Calculated properties

Crystal	Space group	Case	Theory	Remark	Result	observed
ordered CdTe$_{0.75}$Se$_{0.25}$	P$\bar{4}$3m	(001) in-plane biaxial strain of +1.6%	r2SCAN	-	crystal density 5.580 g cm⁻³; average nearest-neighbor distance 2.755 Å; distance from selenium to the closest atom in its first coordination shell 2.705 Å; maximum distance from Se to its first-shell neighbors 2.705 Å; strain perpendicular to the (001) plane -2.236 %	-
In$_2$Al$_2$PAs$_3$	Cmm2	(001) in-plane biaxial strain of -3%	HSE03	-	calculated E$_g$ 1.52 eV	-
NaAgTa2N4	P1	at 2 GPa	HSE06	-	calculated minimum direct band gap 2.919 eV	-
intermetallic Pt$_4$CoCu$_5$	C2/m	-	SevenNet-l3i5 (machine-learned potential)	-	bulk elastic modulus 180 GPa	-
rhombohedral perovskite BiAlO$_3$	-	uniaxial strain ε = -1.2% along [11$\bar{2}$0]	HSE06	-	a-axis lattice constant 5.376 Å; unit-cell parameter c 13.38 Å; crystal density 8.533 g cm⁻³; average nearest-neighbor distance 1.940 Å; distance from oxygen to the closest atom in its first coordination shell 1.860 Å; maximum distance from O to its first-shell neighbors 2.021 Å	unstrained BiAlO3 (perovskite, R3c): density 8.201 g/cm³ (from unit-cell volume); unstrained BiAlO3 (trigonal, R3c): a = 5.375, c = 13.393 Å
Mn2Fe3Pt2Co	Pmm2	-	HISS	doubtful: the cell isn't fully relaxed	total magnetic moment per atom 2.66 Bohr magnetons per atom	-
palladium iron chloride (PdFeCl$_4$)	I$\bar{4}$	up-up-down-down spin configuration	HSE06	-	total magnetic moment per atom 0.00 Bohr magnetons per atom	-
NbFePd4	Cmmm	-	PBEsol	-	V/N 14.4 Å^3/atom	-
intermetallic ScRhPtSn	I$\bar{4}$m2	-	PBEsol	-	V/N 16.6 Å^3/atom	-
Nb3MnFe2	P4/mmm	-	PBEsol+SOC	-	total magnetic moment per atom 0.32 Bohr magnetons per atom	-
HfZrSeO$_5$	Pm	uniaxial strain ε = -1% along [010]	HSE06+D3	-	a-axis lattice constant 4.052 Å; lattice constant b 3.242 Å; unit-cell parameter c 8.162 Å; crystal density 6.664 g cm⁻³; average nearest-neighbor distance 1.908 Å; distance from hafnium to the closest atom in its first coordination shell 2.130 Å	-
potassium nickel gallium fluoride (KNiGaF$_6$)	P312	magnetic ordering: UUD	mBEEF	-	highest spin moment of any atom 1.764 μB; total energy relative to the ferromagnetically initialised calculation -0.182 meV per Ni atom	-
hexagonal close-packed platinum	-	-	vdW-DF-cx	-	V/N 15.2 Å^3/atom	Pt (Fm-3m): volume 15.08 Å³/atom (diffraction)
K$_2$MnCl$_4$Br$_2$	I4/mmm	-	PBEsol	without LO-TO splitting	maximum zone-center phonon frequency (no LO-TO splitting) 346 cm-1	-
intermetallic Ag$_7$Ni$_3$	C2/m	-	PET-OMat-S (machine-learned potential)	-	V/N 15.6 Å^3/atom	-
cobalt palladium platinum telluride (CoPd$_2$PtTe$_6$)	R$\bar{3}$	-	SOGGA	-	electronic density of states near the Fermi level (within about 0.2 eV) 0.471 states/eV per atom	-